Benchmark for RbGeSbO5 (Pna21)

Volume
- expt.: 15.07 Å³/atom (diffraction)
- calculated, DFT (r2SCAN): 15.27 Å³/atom